Computed values

crystal; symmetry; method; atomic volume [A^3/atom]; experiment
AlBa2PuS5; Cmc2_1, orthorhombic; r²SCAN+rVV10; 26.4; -
Ag2NpO6Pb2; C2/m, monoclinic; DFT-r2SCAN; 20.1; -
potassium pentafluorotellurate; Pbcm, orthorhombic; DFT-r2SCAN; 17.3; volume 17.48 Å³/atom (diffraction)
C10H11BrN3O3Re; P-1, triclinic; r²SCAN+rVV10; 10.8; -
BaCoO6SrW; R3m, rhombohedral; r²SCAN+U; 13.0; -
La10Ga3Bi3; P-62m; DFT-r2SCAN; 33.3; -
Fe2NiPt; Pmmm, orthorhombic; DFT-r2SCAN; 12.6; -
Pd5Sn; C2/m, monoclinic; DFT-r2SCAN; 15.6; -
Ra2SmReO6; Fm-3m; DFT-r2SCAN; 15.7; -
hexagonal potassium hexafluoromanganate(IV); -; r²SCAN+U; 14.3; -
BiCa8Pt2; C2/m, monoclinic; DFT-r2SCAN; 31.1; -
BaCuScTe3; Cmcm, orthorhombic; r²SCAN+rVV10; 29.0; -
MnO4V; Pc, monoclinic; r²SCAN+U; 10.1; -
BaCuO11Ru5; P6_3mc, hexagonal; DFT-r2SCAN; 11.5; -
BGe3Zr5; P6_3/mcm, hexagonal; DFT-r2SCAN; 18.0; -
HfSb2Sc; R-3m, rhombohedral; DFT-r2SCAN; 24.8; -